First-principles data

formula, space group, case, theory, remark, result, observed
mercury cadmium vanadium oxide (HgCdV4O12), "P-1, no. 2", -, "r2SCAN, averaged at 300 K", -, avg. mh* 1.29 m_e, -
orthorhombic distrontium silicide, -, -, "r2SCAN, of the electrons alone, at long wavelengths", -, birefringence magnitude 0.105; RI 3.530, -
AsP, "Pnma, no. 62", -, vdW-DF-cx, -, volume 20.2 Å³/atom, -
rubidium niobium telluride (Rb3NbTe4), "Pnma, no. 62", -, r2SCAN+rVV10, -, ε(0) 8.3, -
potassium phosphide (K2P3), "Fmmm, no. 69", -, r2SCAN+rVV10, -, magnetic moment per atom 0.00 μB/atom, -
strontium manganese mercury phosphide (SrMnHgP2), "P21/m, no. 11", -, r²SCAN, -, maximum atomic magnetic moment μ_max 3.93 Bohr magnetons; volume magnetization μ0M 0.00 T; FM stabilisation energy against the most favourable competing order -265 meV per magnetic atom, -
IST, "P-3m1, no. 164", -, r2SCAN+rVV10, -, D_calc 6.89 g/cm³; decomposition energy ΔEd (compound minus competing phases) 51 meV per atom; E_coh per atom 2.91 eV per atom; density of states at the Fermi energy 0.28 per eV per atom, -
intermetallic LiMgIrAl, "P4/nmm, no. 129", -, r²SCAN, -, D_calc 7.11 g/cm³; decomposition energy ΔEd (compound minus competing phases) -28 meV per atom; E_coh per atom 4.11 eV per atom; density of states at the Fermi energy 0.32 per eV per atom, -
CsLi2PS4, I-42m, -, r²SCAN, -, D_calc 2.61 g/cm³; E_coh per atom 3.46 eV per atom, -
silver telluride, "Cmcm, no. 63", -, HSE, -, volume 28.4 Å³/atom, Ag2Te (P21/c): volume 22.61 Å³/atom (diffraction)
potassium selenocyanate, "P-1, no. 2", -, r2SCAN+rVV10, -, formation energy -0.40 eV per atom, -
BiAgSbAs5P8, "Pnma, no. 62", temperature: 300, r²SCAN, -, "four-phonon contribution to the total scattering rate of heat-carrying phonons at 300 K (BTE, r2SCAN) 16 %; mean free path above which phonons carry half of the heat at 300 K (Boltzmann transport, r²SCAN) 4.1 nm", -
LiSbTe2, "Fd-3m, no. 227", -, "r2SCAN, of the electrons alone, at long wavelengths", -, RI 4.085; birefringence magnitude 0.000, -
lead chloride, "Fm-3m, no. 225", -, r²SCAN, without LO-TO splitting, highest phonon wavenumber at q = 0 (without LO–TO splitting) 178 cm^-1, -
thorium hafnium oxide (ThHfO4), "C2/c, no. 15", -, r²SCAN, -, volume 13.6 Å³/atom, -
sodium copper niobium sulfide (NaCu2NbS4), "Ama2, no. 40", -, r2SCAN+rVV10, -, volume 22.6 Å³/atom, "volume 23.76 Å³/atom (293 K, diffraction)"